Simulation summary

With GGA-PBEsol, we obtain for PtPdNi2 [R3m] a K0 of 229 GPa. With GGA-PBEsol, we obtain for Nb8Au [I4/mmm] a near-Fermi-level density of states (DOS, window half-width ≈ 0.2 eV) of 0.858 states/eV per atom, a Voigt–Reuss–Hill shear modulus of 53.41 GPa, a polycrystalline Young's modulus (Hill) of 146.5 GPa, a second-order elastic constant C11 of 262.8 GPa, a second-order elastic constant C12 of 166.3 GPa and a second-order elastic constant C13 of 144.9 GPa. With WC, we obtain for neutral antisite Mg on the In sublattice (Mg_In) in Mg2La3Pt2AuIn [Amm2] (36-atom cell) a near-Fermi-level density of states (DOS, window half-width ≈ 0.4 eV) of 0.697 states/eV per atom. Calculations on MoNiAu2 [P4mm] with vdW-DF3-opt1 yield a near-Fermi-level density of states (DOS, window half-width ≈ 0.2 eV) of 0.716 states/eV per atom and a Fermi velocity averaged over the Fermi surface of 3.753 10⁵ m/s. Calculations on the MgMnZn6(010) surface [Amm2] (8.3 Å film) with HSE (remark: doubtful: it includes the strain energy of another functional's geometry) yield a surface energy γ of 0.94 J m-2. Calculations on Mg4BC [P3m1] with HSE yield a volume per atom of 14.8 Å3/atom. With vdW-DF-cx, we obtain for Rh replacing Te (Rh_Te) in β-TeO3 (1 in 8) a total magnetization of the cell of 2.999 μ_B and a largest atomic spin magnetic moment of 1.119 μ_B. Calculations on a neutral Sb-on-Se antisite in AgCu2SbSe4 [I-42m] (32-atom cell) with HISS yield a near-Fermi-level density of states (DOS, window half-width ≈ 0.4 eV) of 0.193 states/eV per atom. With HSEsol, we obtain for the Hf2NbCN2(110) surface [I4mm] (11.2 Å film) (remark: doubtful: it includes the strain energy of another functional's geometry) a surface energy γ of 1.72 J m-2. Calculations on a neutral vacant Sn site (Va_Sn) (site 2 of 2) in Y8InSn5 [I-4] (28-atom cell, from the pure elements) with GGA-PBEsol yield an E_form of 2.88 eV. With PET-OMat-S (machine-learned potential), we obtain for neutral antisite La on the Co sublattice (La_Co) (6-fold site) in La3Co2In4 [P3] (27-atom cell, from the pure elements) an E_form of 0.94 eV. Calculations on Mg replacing Sr (Mg_Sr) in BaSrPtZn [R3m] (1 in 7) with AM05 (remark: doubtful: it includes the strain energy of another functional's geometry) yield a substitutional energy of 0.75 eV. Calculations on BaMnCO3F2 [P63/m] with r²SCAN yield a unit-cell parameter a of 4.915 Å and a lattice constant c of 9.832 Å. When it is measured, a = 4.912, c = 9.919 Å (diffraction). With r²SCAN, we obtain for the ErAgTe2(001) surface [P-421m] (9.4 Å film) (remark: doubtful: the cell isn't fully relaxed) an electron affinity (EA) of 5.13 eV. With PBEsol+SOC, we obtain for U2Sb2BiAs [P-4m2] a total magnetic moment per atom of 0.44 Bohr magnetons per atom. With GGA-PBEsol, we obtain for C substituting for N (site 2 of 3) in Hf3Zr2TiN6 [P-3m1] (1 in 24) a substitutional energy of 1.65 eV.